| formula | space group | case | functional | remark | result | experimental value |
|---|---|---|---|---|---|---|
| m-Ni4B3 | - | +1% equibiaxial strain in (001) | LDA | - | distance from Ni to its farthest first-shell neighbor 2.228 Å; (001) out-of-plane strain -0.939 % | - |
| cubic perovskite CdCsBr3 | Pm-3m, No. 221 | - | LDA (VWN) | - | electron effective mass 0.12 m₀ | - |
| Cr3CuN | Pm-3m | - | LDA | - | density of states within about 0.4 eV of the Fermi energy 1.195 states/eV per atom | - |
| SnGeSi | C2/m, No. 12 | +1% equibiaxial strain in (001) | GFN1-xTB (tight binding) | - | energy relative to the unstrained structure 1.448 meV atom⁻¹; avg. in-plane stress (+ = tension) 0.936 GPa | - |
| NiWO4 | P2/c | spins alternating (100) planes | HSE06 | - | net magnetic moment μ 0.00 μB/atom | - |
| B2 WMo | - | - | PBEsol | - | density of states within about 0.2 eV of the Fermi energy 0.547 states/eV per atom | - |
| NaLa2FeO6 | R-3 | +2% biaxial strain in the (11-20) plane | PBEsol | - | unit-cell parameter c 13.28 Å; density ρ 6.064 g/cc; ⟨d_NN⟩ 1.989 Å; distance from sodium to the closest atom in its first coordination shell 2.192 Å; distance from Na to its farthest first-shell neighbor 2.285 Å; (11-20) out-of-plane strain -1.528 % | - |
| Ca3NSb | Pm-3m, No. 221 | - | r2SCAN | - | volume 22.9 Å^3/atom | volume 22.87 Å³/atom (diffraction) |
| MoPAs | Cmc21, No. 36 | under uniaxial strain of +1.2% in the [100] direction | r2SCAN | - | density of states within about 0.2 eV of the Fermi energy 0.170 states/eV per atom; energy relative to the unstrained structure 1.701 meV atom⁻¹; σ (uniaxial, tension positive) 2.841 GPa | - |
| CdSnPSb | R3m | - | PBE+D3(BJ) | - | density ρ 5.371 g/cc; ⟨d_NN⟩ 2.592 Å; unit-cell parameter a 4.373 Å; unit-cell parameter c 21.50 Å; mean bond length between the Cd site and its 3 nearest neighbours 2.557 Å | - |
| Au | Fm-3m | - | PBEsol | - | volume 17.2 Å^3/atom | volume 16.88 Å³/atom (293 K, diffraction) |
| Ni2CoFeB2 | Fmm2, No. 42 | under uniaxial strain of +2.4% in the [010] direction | PBEsol | doubtful | net magnetic moment μ 0.49 μB/atom | - |